First-principles data

wurtzite BeO, [0001]–[11-20] shear strain: +2.25%
functional: DFT-PBEsol
lowest optical phonon at the zone centre (negative if imaginary): 323.3 cm⁻¹
mean electronic relative permittivity: 3.125
experimental value: unstrained BeO (P63mc): electronic permittivity 2.95 (square of refractive index)

SiGe in R-3m, -1% uniaxial strain along [11-20]
functional: DFT-PBE
energy relative to the unstrained cell: 1.003 meV/atom
uniaxial stress, positive in tension: -1.414 GPa

TiAl3O6 in R3, +0.75% biaxial strain in the (0001) plane
functional: rev-vdW-DF2
calculated band gap: 0.00 eV

Cs2MgH2F2 in I4/mmm, #139, -1.5% uniaxial strain parallel to [001]
functional: DFT-PBEsol
calculated band gap: 3.66 eV

ordered CdS0.5Se0.5 in P-4m2, #115
functional: DFT-r2SCAN
lattice constant a: 4.251 Å
lattice constant c: 6.007 Å
density: 5.138 g/cm³
mean distance to the nearest neighbour: 2.582 Å

anatase-type ZrO2
functional: DFT-PBE
remark: without LO-TO splitting
highest zone-center phonon frequency: 593 cm⁻¹
experimental value: ZrO2 (monoclinic, P21/c): highest zone-centre phonon 753 cm⁻¹ (powder, Raman spectroscopy)

Ba3ZrSn2O9 in Cmmm, -2.25% biaxial strain in the (001) plane
functional: DFT-PBE
mean electron effective mass: 0.31 electron masses

thiospinel NiCo2S4, biaxial ε_∥ = -2.4%, (110) plane
functional: PET-OMat-S (machine-learned potential)
energy relative to the unstrained cell: 11.66 meV/atom
mean in-plane stress, positive in tension: -5.693 GPa

NiSi2 in Fm-3m, +2.4% uniaxial strain along [001]
functional: DFT (LDA)
density of states within about 0.2 eV of the Fermi level: 0.303 states/eV per atom
mean Fermi velocity: 6.930 10⁵ m/s

SiPdGe in P4/nmm, #129
functional: DFT-r2SCAN
formation energy: 0.01 eV per atom

WMo2S6 in Cm, #8, -1.5% uniaxial strain parallel to [010]
functional: MACE-MPA-0+D3(BJ) (machine-learned potential)
energy relative to the unstrained cell: 3.597 meV/atom
uniaxial stress, positive in tension: -4.404 GPa

Au10SnBi in C2, #5, -0.8% uniaxial strain parallel to [100]
functional: DFT-PBE
lattice constant a: 10.10 Å
lattice constant b: 5.227 Å
lattice constant c: 9.261 Å
density: 16.40 g/cm³
mean distance to the nearest neighbour: 2.904 Å
shortest distance from Sn to its first shell of neighbours: 2.932 Å

AgLiO in Cmme, #67
functional: SevenNet-0 (machine-learned potential)
formation energy: -0.88 eV per atom

KBiF6 in P42/mcm, #132
functional: SevenNet-l3i5 (machine-learned potential)
remark: without LO-TO splitting
highest zone-center phonon frequency: 535 cm⁻¹

RbFe2Bi2 in I4/mmm, #139, opposite spins on successive (001) layers
functional: PW91
density of states within about 0.4 eV of the Fermi level: 0.529 states/eV per atom
largest spin moment on one atom: 2.408 μB

wurtzite SiC, -1.5% uniaxial strain parallel to [0001]
functional: DFT-PBEsol
remark: without LO-TO splitting
highest zone-center phonon frequency: 849 cm⁻¹
experimental value: unstrained SiC (3-layer polytype, F-43m): highest zone-centre phonon 795 cm⁻¹ (Raman)